First-principles data

cadmium vanadium oxide CdVO3 in Pnma, start: r²SCAN; spin-polarised G0W0@r2SCAN (with PBEsol+U's spin-orbit coupling added); E_g (r²SCAN+G₀W₀+SOC) 2.10 eV; CBM spin splitting (G0W0+SOC, r²SCAN starting point) 0.05 eV; E(lowest empty d) − E_CBM (G₀W₀/r²SCAN + SOC) 0.08 eV
cubic zirconium carbide; the RPA on formation and cohesion (on r2SCAN's orbitals) (remark: from hcp Zr); compound formation energy from RPA total energies -1.00 eV/atom [experiment: formation enthalpy = -45 kcal/mol, or -0.976 eV/atom (298 K)]
Sr2BN2Br in R-3m; HSE06; computed electronic band gap 3.5 eV
Al2CS in P-4m2; r2SCAN; formation energy per atom -0.7 eV/atom
Ti5SnSb2 in I4/mcm, u: 4.6, double counting: fixed, bands: r2scan, kelvin: 600; r2SCAN+DMFT at 600 K with U = 4.6 eV and a fixed double counting, paramagnetic; computed paramagnetic-phase band gap from dynamical mean-field theory 0.0 eV; DMFT mass enhancement 1/Z 1.30; Sommerfeld coefficient γ per formula unit from DMFT 24.7 mJ/(mol K²); largest screened local moment along one axis from paramagnetic DMFT 0.25 Bohr magnetons; maximum DMFT instantaneous local moment √⟨m_z²⟩ 1.66 Bohr magnetons
hafnium cobalt copper germanide Hf2CoCuGe2 in Pmc21; r2SCAN; magnetic moment 0.0 μB/atom
cesium lithium antimonide CsLi2Sb in Fm-3m; r2SCAN+rVV10; density 4.00 g/cm³; energy relative to competing phases 245 meV/atom; cohesive energy 2.16 eV/atom
Co9Ge4B2 in I-42m; r2SCAN+DMFT at 600 K with a fixed double counting, paramagnetic; computed paramagnetic-phase band gap from dynamical mean-field theory 0.0 eV; DMFT mass enhancement 1/Z 1.49; maximum DMFT instantaneous local moment √⟨m_z²⟩ 1.40 Bohr magnetons; largest screened local moment along one axis from paramagnetic DMFT 0.26 Bohr magnetons
CoZn3 intermetallic in I4/mmm; r2SCAN; magnetic moment 0.3 μB/atom
Mg2AsN3 in Cmc21; HSE06; computed electronic band gap 4.1 eV
nickel antimonide Ni3Sb in Pmmn; isotropic Eliashberg theory in PBEsol; superconducting critical temperature T_c from the isotropic Eliashberg equations 0.0 K
half-Heusler MgCuBi in F-43m, (100) surface; r2SCAN; surface energy γ 0.8 J m⁻²
titanium boride Ti5B6 in Cmmm; r2SCAN; density 4.59 g/cm³; energy relative to competing phases 3 meV/atom; cohesive energy 6.44 eV/atom; N(E_F) 0.36 per eV per atom
Mg2RuO4 in P4122, u: 6.0, double counting: following, bands: r2scan, kelvin: 600; r2SCAN+DMFT at 600 K with U = 6 eV; magnetic-ion share of the DMFT DOS at the gap edge where that share is smaller (0 if gapless or if a wide band sets the gap) 0.00 %
SrZnAsF in P4/nmm; r2SCAN; computed electronic band gap 1.1 eV
RbGaSn intermetallic in P63/mmc; r2SCAN+rVV10; magnetic moment 0.0 μB/atom
langasite-type La3Ga5ZrO14; r2SCAN; atomic volume 13 Å³/atom
Mg5Se4S in Immm; HSE06; computed minimum direct band gap 2.69 eV
(10-1)-oriented KSbB2O6 surface in Cc; r2SCAN; surface energy γ 0.8 J m⁻²
BaIn2Te2S2 in Cccm; r2SCAN+rVV10; density 4.88 g/cm³; energy relative to competing phases 46 meV/atom; cohesive energy 3.77 eV/atom
Li2HgGeSe4 in I-42m; the RPA on formation and cohesion (on r2SCAN's orbitals); compound formation energy from RPA total energies -0.76 eV/atom; RPA cohesive energy 2.84 eV/atom
Fe13Ti7O30 in P1; r2SCAN; largest local moment 3.71 Bohr magnetons; saturation magnetization 0.00 T; energy advantage of parallel spin alignment over the best alternative arrangement -75 meV per magnetic atom
LiTaO3 in R-3c; r2SCAN+U; computed electronic band gap 3.8 eV [experiment: LiTaO3 (R3c): band gap = 4.8 eV (powder, UV-vis diffuse reflectance)]
titanium copper antimonide Ti5CuSb3 in P63/mcm; r2SCAN; atomic volume 17 Å³/atom